Simulation summary

r2SCAN+D4 gives triclinic Ga3AlTeSe3 (P1) a cell volume per atom of 26.8 Å³/atom.
DFT-HSE06 predicts that orthorhombic VReS4 (Pnma) has a calculated band gap E_g of 1.27 eV.
DFT-r2SCAN predicts that tetragonal Mn5SiB2 (I4/mcm) has a calculated band gap E_g of 0.00 eV. In experiments on Mn5SiB2 (I4/mcm), the band gap is 0 eV (metallic, no gap).
DFT-r2SCAN predicts that orthorhombic CsNbO2F2 (Amm2) has a total (electronic + ionic) dielectric constant of 16.2.
DFT-HSE06 gives rhombohedral Mg2Al3CrS8 (R-3m) (remark: without scattering by spins) a κ_L along a at 300 K (HSE06, BTE) of 12.08 W/(m K), a lattice thermal conductivity along the b axis at 300 K from the Boltzmann transport equation with HSE06 of 12.08 W/(m K), a phonon thermal conductivity along c at 300 K from Boltzmann transport calculations with the HSE06 hybrid functional of 14.08 W/(m K), a HSE06-BTE average κ_lat at 300 K with no isotope scattering of 12.87 W/(m K) and a HSE06 BTE lattice thermal conductivity κ_L in the best-conducting direction at 300 K of 14.08 W/(m K).
Ziman's formula (on r2SCAN's electron-phonon coupling, with PBEsol's spin-orbit correction) predicts that tetragonal Be4AsTe3 (I-42m) (spin-orbit: if heavy) has a temperature coefficient of the phonon-limited resistivity at 300 K (r2SCAN, with any spin-orbit correction) of 0.442 % per K.
DFT-HSE06 predicts that InGa3O6 (R3) has a calculated band gap E_g of 3.90 eV. When (In0.25Ga0.75)2O3 (alloy) is measured, the band gap is 4.55 eV (film).
DFT-r2SCAN predicts that trigonal HfBeBC (P-3m1) has an intrinsic resistivity at 300 K of 27.2 uOhm cm.
DFT-HSE06 gives tetragonal BaHCl (P4/nmm) a calculated band gap E_g of 4.44 eV.
DFT-r2SCAN predicts that triclinic CuNb3O8 (P-1) has a K_0 of 153 GPa.
r2SCAN+U predicts that orthorhombic Fe2Ga2As2O9 (Pbam) (temperature: 300) (remark: without scattering by spins) has a maximum directional κ_L at 300 K from the r2SCAN+U phonon Boltzmann transport equation of 8.56 W/(m K), an average κ_L at 300 K without isotope scattering (r2SCAN+U, phonon BTE) of 6.64 W/(m K), an a-axis lattice thermal conductivity κ_lat at 300 K (r2SCAN+U, phonon BTE) of 4.65 W/(m K), a b-axis lattice thermal conductivity κ_l at T = 300 K from Boltzmann transport theory at the r²SCAN+U level of 6.50 W/(m K) and a c-axis lattice thermal conductivity at 300 K from the Boltzmann transport equation with r2SCAN+U of 8.56 W/(m K).
DFT-HSE06 predicts that Cs2ZnTe2 (Ibam) has a net magnetic moment μ of 0.00 μB per atom.
DFT-r2SCAN predicts that Y6Bi2O6Te (I4/mmm) has a modulus of elasticity in shear of 39 GPa and a Young's modulus of elasticity of 100 GPa.
DFT-HSE06 predicts that RaNiO3 (P63/mmc) has a calculated direct band gap of 3.36 eV, a crystallographic density D_x of 7.94 g/cm3 and a formation energy ΔE_cp relative to the most competing phases of -22 meV atom⁻¹.
r2SCAN, from the Fermi surface predicts that orthorhombic Rh5Si3 (Pbam) has an average unscreened plasma frequency of 2.79 eV.
r2SCAN, of the electrons alone, at long wavelengths predicts that orthorhombic V2Mo2O11 (Imm2) has a birefringence of 0.314 and a real part of the refractive index of 2.279.